First-principles data

CoWS2Se2 (P-3m1); r²SCAN+rVV10; volume 17.5 Å3/atom
HfSnSe4 (P-3m1); r²SCAN+D3(BJ); lowest Γ-point phonon frequency excluding acoustic modes (imaginary reported as negative) 20.30 cm⁻¹
Li7Au2 (P-31m); HSE06 hybrid DFT (remark: doubtful: it includes the strain energy of another functional's geometry); E_form -0.25 eV per atom
YMn3In9 (C2/m); r2SCAN meta-GGA (remark: doubtful); E_form -0.09 eV per atom
BSe (R-3m), at 4 GPa; rev-vdW-DF2; electron band mass 0.31 m0
BaTiSe3 (P3m1); HSE06 hybrid DFT; calculated energy gap 1.13 eV; vs experimental value: BaTiSe3 (P31c): band gap = 0.2 eV (lowest absorption edge in polarised infrared transmission)
ZnGa2S4 (P-3m1), on the lattice of ZnIn2S4; rev-vdW-DF2 (remark: doubtful: the gap is so narrow that the bands may be inverted); electron band mass 0.18 m0
C6H10N2O4 (Ibam), at 1.5 GPa; r²SCAN+D3(BJ); unit-cell parameter a 8.189 angstrom; b 12.14 angstrom; c lattice constant 6.564 angstrom; calculated density 1.773 g/cm^3; mean nearest-neighbour (NN) spacing 1.125 angstrom; d_min(H–first shell) 1.032 angstrom; vs experimental value: C6H10N2O4 (Ibam): a = 8.251, b = 12.409, c = 7.026 Å (single crystal, 293 K, single-crystal X-ray diffraction, on the paper's own axes)
Be2SnGePAs3 (P1), at 1 GPa; DFT (PBEsol); hole effective mass (harmonic mean over directions) 0.196 m0
Ag4CuIn3 (P3m1); MACE-MPA-0 (machine-learned potential); volume 19.8 Å3/atom
Ba2IrCuO6 (I4/m), +1% biaxial strain in the (100) plane; MACE-MPA-0 (machine-learned potential); E_strain 1.244 meV/atom; ⟨σ_∥⟩ (tension positive) 1.389 GPa
ordered PbZr0.5Ti0.5O3 (Pmm2), +1.5% biaxial strain in the (001) plane; MACE-MPA-0 (machine-learned potential); E_strain 1.129 meV/atom; ⟨σ_∥⟩ (tension positive) 0.818 GPa
Cs3Na3As2 (P3m1); HSE06 hybrid DFT; E_form -0.36 eV per atom
La3Au3Sb2AsH3 (R3); DFT (PBEsol); E_form -0.80 eV per atom
UAsS (P4/nmm); DFT (PBEsol); volume 19.1 Å3/atom; vs experimental value: volume = 20.18 Å³/atom (diffraction)
ordered SnW0.5Mo0.5Se4 (P3m1); BEEF-vdW; calculated energy gap 0.00 eV
YGaF6 (Fm-3m); RPA@r²SCAN; E_form -3.57 eV per atom
Sr3As2 (Immm); optB88-vdW; E_form -1.21 eV per atom; vs experimental value: Sr3As2 (phase not stated): formation enthalpy = -147.3 kcal/mol, or -1.278 eV/atom (298 K)
ordered GaSbTe2.5Se0.5 (P1); PET-OMat-S (machine-learned potential); E_form -0.21 eV per atom
C8H20Cu2I2N4S4 (P-1); HSE06+D3; unit-cell parameter a 7.419 angstrom; b 8.101 angstrom; c lattice constant 9.372 angstrom; calculated density 2.271 g/cm^3; mean nearest-neighbour (NN) spacing 1.285 angstrom; d_min(Cu–first shell) 2.294 angstrom; vs experimental value: a = 7.429, b = 8.076, c = 9.614 Å (single crystal, 296 K, single-crystal X-ray diffraction, on the paper's own axes)
Mn2IrN (P-6m2); r2SCAN meta-GGA (remark: doubtful: a missing or small moment may come from starting with too little spin, or none); N(E) within ~0.2 eV of E_F 1.014 states/eV per atom; mean carrier speed at the Fermi energy 3.096 10⁵ m/s
CBr4 phase II, at 6 GPa; DD-RSH-CAM; calculated direct band gap 4.184 eV
Sc6Sn2O (P-3m1); HSE06 hybrid DFT; calculated energy gap 0.00 eV
Mo3SSe5 (Cm); HSE06+D3(BJ); calculated energy gap 1.39 eV